crystal	symmetry	system	functional	remark	result	observed
monoclinic Ag2 Pd3 Sn1	C2/m, monoclinic	platinum incorporated on the palladium sublattice (PtPd) (next to 6 Ag, 4 Pd and 2 Sn), 1 in 18	BEEF-vdW	-	D(E) averaged from about 0.4 eV below to about 0.4 eV above EF 0.295 states/eV per atom	-
tetragonal Ag1 Sb5 Sn4	I4/mmm, tetragonal	germanium incorporated on the tin sublattice (GeSn) (site 2 of 2), 1 in 20	r2SCAN meta-GGA	doubtful: the cells may differ in a second way, such as a distortion that only some of them made, so their differences needn't come from the stated change	D(E) averaged from about 0.4 eV below to about 0.4 eV above EF 0.457 states/eV per atom	-
monoclinic C1 Hf1 N2 Nb3	C2, monoclinic	-	HSE06 hybrid DFT	-	D(E) averaged from about 0.4 eV below to about 0.4 eV above EF 0.318 states/eV per atom	-
YSi3	I4/mmm	-	r2SCAN meta-GGA	-	D(E) averaged from about 0.4 eV below to about 0.4 eV above EF 0.349 states/eV per atom	-
tetragonal C4 O1 Zr8	P-4m2, tetragonal	boron incorporated on the carbon sublattice (BC) (site 3 of 3), 1 in 8	r2SCAN meta-GGA	-	D(E) averaged from about 0.4 eV below to about 0.4 eV above EF 0.486 states/eV per atom	-
Ti2AlN	P63/mmc	Na substituting for Al, 1 in 8	SCAN+rVV10	-	D(E) averaged from about 0.4 eV below to about 0.4 eV above EF 0.489 states/eV per atom	-
trigonal Al6 Ir3 Rh1	P3m1, trigonal	neutral vacancy on the aluminum sublattice (VAl) (site 1 of 6), 30-atom cell	BLYP	-	D(E) averaged from about 0.4 eV below to about 0.4 eV above EF 0.438 states/eV per atom	-
Hf3B2Bi	P63/mmc	neutral Hf vacancy (6-fold site), 36-atom cell	DFT (PBEsol)	-	D(E) averaged from about 0.4 eV below to about 0.4 eV above EF 0.472 states/eV per atom	-
Co2NiAu6Ga6	R3	-	HSE06 hybrid DFT	-	D(E) averaged from about 0.4 eV below to about 0.4 eV above EF 0.413 states/eV per atom	-
monoclinic As4 Ca3 Zn2	C2/m, monoclinic	indium incorporated on the zinc sublattice (InZn), 1 in 8	r2SCAN+D3(BJ)+SOC	-	D(E) averaged from about 0.4 eV below to about 0.4 eV above EF 0.097 states/eV per atom	-
CrB-type ZrSi	-	cadmium incorporated on the zirconium sublattice (CdZr), 12.5% Cd	HSE06 hybrid DFT	-	D(E) averaged from about 0.4 eV below to about 0.4 eV above EF 0.314 states/eV per atom	-
cubic Ru1 V7	Im-3m, cubic	-	r2SCAN+SOC	-	D(E) averaged from about 0.4 eV below to about 0.4 eV above EF 1.266 states/eV per atom	-
hexagonal Au4 Ba1 Sr1	P6/mmm, hexagonal	neutral vacancy on the gold sublattice (VAu), 24-atom cell	r2SCAN+D4	-	D(E) averaged from about 0.4 eV below to about 0.4 eV above EF 0.317 states/eV per atom	-
rhombohedral P1 Sb3 Te4 Y8	R-3m, rhombohedral	-	BEEF-vdW	-	D(E) averaged from about 0.4 eV below to about 0.4 eV above EF 0.413 states/eV per atom	-
rhombohedral Cu1 Ga1 O6 Sn2	R3, rhombohedral	-	TM	doubtful: the average over energy may be far from the value at the Fermi level itself, and can even change the other way	D(E) averaged from about 0.4 eV below to about 0.4 eV above EF 0.617 states/eV per atom	-
trigonal Au1 Cu2 Sn3	P-3m1, trigonal	-	r2SCAN meta-GGA	-	D(E) averaged from about 0.4 eV below to about 0.4 eV above EF 0.311 states/eV per atom	-
tetragonal Pt1 Sr2 Zn7	P-4m2, tetragonal	neutral vacancy on the zinc sublattice (VZn) (site 5 of 5), 30-atom cell	DFT (PBEsol)	-	D(E) averaged from about 0.4 eV below to about 0.4 eV above EF 0.442 states/eV per atom	-
triclinic Al11 Ca1 Rh1	P-1, triclinic	-	r2SCAN+SOC	-	D(E) averaged from about 0.4 eV below to about 0.4 eV above EF 0.347 states/eV per atom	-
monoclinic Mo2 S5 Te3 V2	Cm, monoclinic	antimony incorporated on the tellurium sublattice (Sb_Te) (site 3 of 3), 1 in 6	rVV10	-	D(E) averaged from about 0.4 eV below to about 0.4 eV above EF 0.566 states/eV per atom	-
orthorhombic Nb13 Rh3	Amm2, orthorhombic	gold incorporated on the rhodium sublattice (AuRh) (next to 12 Nb and 2 Rh), 1 in 6	r2SCAN meta-GGA	-	D(E) averaged from about 0.4 eV below to about 0.4 eV above EF 0.814 states/eV per atom	-
tetragonal Ca1 La4 Se5	I4/m, tetragonal	chlorine incorporated on the selenium sublattice (ClSe) (next to 1 Ca and 5 La), 1 in 15	DFT (PBEsol)	-	D(E) averaged from about 0.4 eV below to about 0.4 eV above EF 0.540 states/eV per atom	-
cubic Cu1 Ni4 Ti1	F-43m, cubic	neutral vacancy on the copper sublattice (VCu), 24-atom cell	HSE06 hybrid DFT	-	D(E) averaged from about 0.4 eV below to about 0.4 eV above EF 0.473 states/eV per atom	-
Co20Al3B6	Fm-3m	-	DFT-LDA	-	D(E) averaged from about 0.4 eV below to about 0.4 eV above EF 1.107 states/eV per atom; spin polarization near the Fermi level -43.20 %; maximum local spin moment 1.103 Bohr magnetons	ordered moment = 0.6 μB (for Co, thermomagnetic measurement)
Mg2Si	Pnma	-	vdW-DF2	-	D(E) averaged from about 0.4 eV below to about 0.4 eV above EF 0.206 states/eV per atom	-